Computed values

According to r2SCAN+rVV10, BeGa2I4 (P1, triclinic) has a formation energy of -0.37 eV/atom.
At the DFT (r2SCAN) level, Pt4Be3 (P4/mmm, tetragonal) shows a volume of 12.3 Å³/atom.
According to r2SCAN, for the best-conducting or the mean polarisation, TaWAs4 (Cm, monoclinic) (wavelength: 633, thickness: 10) has an energy of the lowest plasmon for the best-conducting or the mean polarisation of 22.23 eV.
According to r2SCAN+rVV10, Rb2AuBi (Cmcm, orthorhombic) has a volume of 38.2 Å³/atom.
According to the Bethe-Salpeter equation (on r2SCAN's bands), LiNbCl6 (R-3, rhombohedral) has a binding energy of the lowest singlet exciton by the Bethe-Salpeter equation of 1.436 eV, a separation of the first bright exciton from the lowest singlet of 439 meV, a total oscillator strength of the first bright exciton of 0.29 per nm³, a best-polarised oscillator strength of the first bright exciton of 0.9 per nm³ and a height of the lowest singlet exciton above the lowest triplet of 268.3 meV.
According to hybrid DFT (HSE06), Mg2V2O7 (C2/m, monoclinic) has a calculated least direct gap of 4.19 eV.
At the DFT (r2SCAN) level, BaNb2O6 (R3m, rhombohedral) (remark: without LO-TO splitting) shows a highest zone-center phonon of 901 cm-1.
At the DFT (r2SCAN) level, La2C2I (C2/c, monoclinic) shows a formation energy of -0.91 eV/atom.
At the hybrid DFT (HSE06) level, Rb4UO5 (I4, tetragonal) shows a calculated band gap of 4.02 eV.
According to DFT-PBE, CuSe (F-43m, cubic) has a magnetic moment of 0.00 μB/atom.
At the r2SCAN+rVV10 level, CsSnF3 (R3m, rhombohedral) shows a density of 4.69 g/cm³, an energy above competing phases of 68 meV/atom and a cohesive energy of 4.08 eV/atom.
At the DFT (r2SCAN) level, KLuO2 (R-3m) shows a density of 6.72 g/cm³, an energy above competing phases of -166 meV/atom and a cohesive energy of 5.73 eV/atom.
According to r2SCAN+rVV10, Zr2N2ICl (Pmmn) has a magnetic moment of 0.00 μB/atom.
According to DFT (r2SCAN), LiMg2Bi (Fm-3m) has a density of 4.52 g/cm³, an energy above competing phases of 301 meV/atom, a cohesive energy of 1.92 eV/atom and a states at Fermi level of 0.32 per eV per atom.
At the r2SCAN+rVV10 level, Ag2IrI6 (R-3, rhombohedral) (remark: the magnetic order is undecided) shows a magnetic moment of 0.04 μB/atom.
According to r2SCAN+rVV10, Sr2AcCu3O6 (C2/m) has a least plasma energy over polarisations of 0.25 eV, a share of sunlight that a flat surface absorbs of 60 %, a plasmonic quality −ε1/ε2 at 633 nm of 0.00, a reflectance at 633 nm of 16 %, a transmittance of daylight through a film 10 nm thick of 88 % and a contrast of the reflectance between polarisations at 633 nm of 3 points.
At the DFT (r2SCAN) level, BiSCl (Pmmn, orthorhombic) shows an electron effective mass of 0.38 m_e.
At the hybrid DFT (HSE06) level, CuTlSi2As4 (I-4, tetragonal) shows a magnetic moment of 0.00 μB/atom.
At the hybrid DFT (HSE06) level, Cs2HgCdCl6 (Fm-3m, cubic) shows a calculated band gap of 1.74 eV.
According to r2SCAN+rVV10, BaNH (Pnma) has a magnetic moment of 0.00 μB/atom.
According to DFT-PBE, Bi2Te3 (R-3m, rhombohedral) has a formation energy of -0.24 eV/atom. As measured, it has a formation enthalpy of -79.21 kJ/mol, or -0.1642 eV/atom (powder, 298 K, EMF of concentration cells).
At the DD-r2SCANH with spin-orbit coupling level, TlIF (C2/m) shows an excess of the least direct gap over the band gap by DD-r2SCANH of 0.00 eV.
At the optB86b-vdW level, SnGeF4 (P21, monoclinic) shows a formation energy of -2.28 eV/atom.
At the phonons alone in PBEsol, at 300 K level, MgAg2 (Cmcm, orthorhombic) shows a mean free path of electrons at 300 K of 31.3 nm.